Simulation summary

Compound & Symmetry & System & Functional & Remark & Result & measured \\
\hline
cubic SrTiO3 & Pm-3m & - & PBEsol & - & V/N 11.8 Å³ per atom & volume 11.91 Å³/atom (diffraction) \\
trigonal HfTi2SiC4 & P3m1 & (0001) biaxial strain, ε = +1.6% & r2SCAN & - & calculated energy gap 1.07 eV & - \\
TiHfCN & I-4m2 & - & r2SCAN & - & ρ_ab (phonon-limited, 300 K) 17.67 μΩ cm; c-axis resistivity due to electron-phonon scattering at 300 K 28.60 μΩ cm; EPC constant λ 0.478; 300 K electron mean free path 6.139 nm & - \\
trigonal ZrTiSnSe6 & P3m1 & - & PBEsol+DMFT & - & calculated energy gap 0.00 eV & - \\
cubic TaNi5 & F-43m & uniaxially strained by -1.2% along [111] & r2SCAN & - & V/N 11.5 Å³ per atom & - \\
Sn2CGe & P-4m2 & - & r2SCAN & - & D_calc 6.146 g/cm³; average nearest-neighbor distance 2.387 Å; length of lattice vector a 3.952 Å; unit-cell parameter c 11.14 Å; average distance from the Sn site to the atoms in its nearest-neighbour shell 2.378 Å & - \\
tetragonal In2Ga2BAs5 & I-4m2 & uniaxially strained by +1.5% along [110] & r2SCAN & - & average transverse strain -0.454 % & - \\
Ge3Si2C3 & Fmm2 & - & TM & doubtful: the cell isn't fully relaxed & V/N 13.2 Å³ per atom & - \\
tetragonal CsNaPdH2 & I4mm & (001) biaxial strain, ε = +1.5% & r2SCAN & doubtful & average ε_∞ 6.308; n_∞ (orientational average) 2.511 & - \\
HgF2 & Fm-3m & - & SevenNet-l3i5 (machine-learned potential) & - & V/N 15.0 Å³ per atom & volume 14.17 Å³/atom (diffraction) \\
orthorhombic ordered ZnS0.8Se0.2 & Imm2 & - & r2SCAN & - & length of lattice vector a 3.849 Å; lattice constant b 19.26 Å; unit-cell parameter c 5.441 Å; D_calc 4.399 g/cm³; average nearest-neighbor distance 2.343 Å & - \\
Ag2GaBO4 & I-4 & - & r2SCAN & doubtful & reciprocal of the direction-averaged inverse hole effective mass 3.079 mₑ & - \\
Ba2Au & P-3m1 & +3% shear strain between [11-20] and [0001] & r²SCAN+SOC & - & density of states within about 0.2 eV of the Fermi energy 0.833 states/eV per atom; mean magnitude of the group velocity on the Fermi surface 3.991 10⁵ m/s; strain energy per atom 0.511 meV per atom; τ_shear 0.111 GPa & - \\
monoclinic YAgSn2S4 & P2/m & - & LDA & doubtful: it includes the strain energy of another functional's geometry & formation energy -0.89 eV/atom & - \\
trigonal Be3Hg2ZnTe6 & P3m1 & - & SevenNet-l3i5+D3(BJ) (machine-learned potential) & without LO-TO splitting & maximum zone-center phonon frequency (no LO-TO splitting) 445 cm^-1 & - \\
rhombohedral ordered In0.2Sc0.2Al0.6N & R3m & in the InGaAl3N5 lattice & r2SCAN & - & calculated energy gap 2.06 eV & - \\
Mg2ScPb & P4/mmm & - & PET-OMAD-S (machine-learned potential) & - & elastic stiffness constant C44 38.38 GPa; ν_H 0.213; polycrystalline longitudinal sound velocity 3.926 km/s; transverse acoustic velocity v_T in polycrystalline form 2.370 km/s; θ_D from the mean sound velocity 277.9 K & - \\
orthorhombic Ta3WCo2 & Fmm2 & - & optB86b-vdW & - & V/N 14.9 Å³ per atom & - \\
ilmenite-type MgTiO3 & - & uniaxially strained by -2.4% along [1-100] & rigid-ion Morse (force field) & - & V/N 10.5 Å³ per atom & unstrained MgTiO3 (R-3): volume 10.26 Å³/atom (diffraction) \\
rhombohedral Ba2PtAl2 & R-3m & - & optB88-vdW & - & formation energy -0.62 eV/atom & - \\
KScGeBr3Cl3 & P1 & - & PBEsol & - & VRH shear modulus G 5.27 GPa; Young's modulus E in the Hill approximation 14.11 GPa; ν_H 0.339; polycrystalline longitudinal sound velocity 2.691 km/s; transverse acoustic velocity v_T in polycrystalline form 1.327 km/s & - \\
tetragonal YInSc2Te2 & P4mm & - & HISS+SOC & - & calculated energy gap 0.00 eV & - \\
tetragonal Cu2PSe4 & I-42m & - & r2SCAN & - & formation energy -0.18 eV/atom & - \\
zircon-type LuVO4 & - & - & PBEsol & - & softest optical mode frequency at q = 0 (negative if unstable) 92.97 cm^-1 & - \\
roquesite (CuInS2) & - & (001) biaxial strain, ε = -1.5% & HSE06 & - & calculated energy gap 1.21 eV & unstrained CuInS2 (chalcopyrite, I-42d): band gap 1.55 eV (single crystal, 4.2 K, photoluminescence) \\
CsCo2P2 & I4/mmm & +1.6% uniaxial strain along [001] & GAM & - & density of states within about 0.2 eV of the Fermi energy 0.641 states/eV per atom; strain energy per atom 0.826 meV per atom; uniaxial stress (tension positive) 1.038 GPa & - \\
tetragonal YTi2N3 & I4/mmm & external pressure of 6 GPa & r2SCAN & - & softest optical mode frequency at q = 0 (negative if unstable) 196.5 cm^-1 & - \\
orthorhombic Ba2Br5 & Ibam & (001) biaxial strain, ε = -1.5% & optPBE-vdW & - & strain energy per atom 2.797 meV per atom; avg. in-plane stress (+ = tension) -0.869 GPa & - \\
CuAlSnTe4 & I-4 & - & HSE06 & - & formation energy -0.37 eV/atom & - \\
In4Al2N3Sb3 & P3m1 & - & PBEsol & - & density of states within about 0.4 eV of the Fermi energy 0.265 states/eV per atom; VRH shear modulus G 17.55 GPa; Young's modulus E in the Hill approximation 48.43 GPa; elastic stiffness constant C11 88.02 GPa; elastic stiffness constant C12 54.43 GPa; elastic stiffness constant C13 49.37 GPa & - \\
monoclinic Y2TeSeF2 & C2/m & (010) biaxial strain, ε = +0.5% & MACE-MPA-0 (machine-learned potential) & - & V/N 23.8 Å³ per atom & - \\
orthorhombic Ni4MnCu3 & Fmm2 & - & PET-OMat-S (machine-learned potential) & - & VRH shear modulus G 69.02 GPa; Young's modulus E in the Hill approximation 176.9 GPa; highest zone-center phonon frequency of the computed cell 281.9 cm^-1; ν_H 0.281; polycrystalline longitudinal sound velocity 5.088 km/s; transverse acoustic velocity v_T in polycrystalline form 2.807 km/s & - \\